Calculated properties

Crystal; Space group; Case; Theory; Result; observed
YRe₂SiC; Cmcm; (001) surface plane; r2SCAN meta-GGA; surface energy 2.19 J/m2; -
Zn₃SiO₅; P2₁; -; TASK; theoretical excess of the least direct gap over the band gap in TASK 0.00 eV; -
ZnSnO₂; Pca2₁; carriers: electrons; HSE06 with spin-orbit coupling where it matters, over all directions; electron effective mass 0.74 m_e; -
Ta₃B₂; Cmmm; -; r2SCAN meta-GGA; "energy above competing phases 30 meV/atom; states at Fermi level 0.28 per eV per atom"; -
Bi₂Hg₃TaF₁₂; P-1; -; r2SCAN+rVV10, for the best-conducting or the mean polarisation; energy of the lowest plasmon for the best-conducting or the mean polarisation 2.90 eV; -
SrPd2Ge; R-3m; -; anisotropic Eliashberg theory in r2SCAN; superconducting temperature by anisotropic Eliashberg theory in r2SCAN 1.2 K; -
Sr₂CdIrO₆; P2₁/c; -; HSE06 hybrid DFT; theoretical least direct gap 2.06 eV; -
SnSe₂; Fd-3m; temperature: 300; Boltzmann equation in r2SCAN; "mean lattice thermal conductivity at 300 K by the Boltzmann equation in r2SCAN 3.68 W/(m K); lattice thermal conductivity in its worst direction at 300 K by the Boltzmann equation in r2SCAN 3.68 W/(m K); ratio of the best direction's lattice thermal conductivity to the worst's at 300 K by the Boltzmann equation in r2SCAN 1.00; mean width of the phonons, as a share of their frequency, at 300 K by the Boltzmann equation in r2SCAN 1.70 %; share of the lattice thermal conductivity that is tunnelling between modes at 300 K by the Boltzmann equation in r2SCAN 6.00 %"; SnSe2 (P-3m1): thermal conductivity 6.9 W/(m K) (single crystal, in the basal plane, 300 K, laser flash)
CsMnCrF₇; C2; -; r2SCAN+U; volume 15.0 Å³/atom; -
AlSbSiO₅; C2/c; -; HSE06+D3; "theoretical least direct gap 3.26 eV; theoretical band gap with spin-orbit coupling 3.23 eV; density 4.97 g/cm³; energy above competing phases 94 meV/atom"; -
CaLa(O₂)₂F; P1; -; HSE06 hybrid DFT; theoretical least direct gap 5.47 eV; -
GeIrS₂; P2₁/c; -; a learned potential, on a structure that the potential relaxed and DFT didn't; "volume by a learned potential, on a structure that it relaxed and DFT didn't 17.73 Å³ per atom; formation energy by a learned potential, on a structure that it relaxed and DFT didn't -0.470 eV per atom; energy above rivals by a learned potential, on a structure that it relaxed and DFT didn't 69 meV per atom"; -
LiNiPdSb; P4/nmm; (112) surface, no spin; r2SCAN meta-GGA; work function 4.11 eV; -
CaHfH4; I41/amd; -; r2SCAN meta-GGA; formation energy -0.57 eV/atom; -
Ba₄In₂O₇; Cmcm; -; HSE06 hybrid DFT; theoretical band gap 2.89 eV; -
tetragonal CsReO₄; I4₁/a; -; PBE0; volume 22.3 Å³/atom; -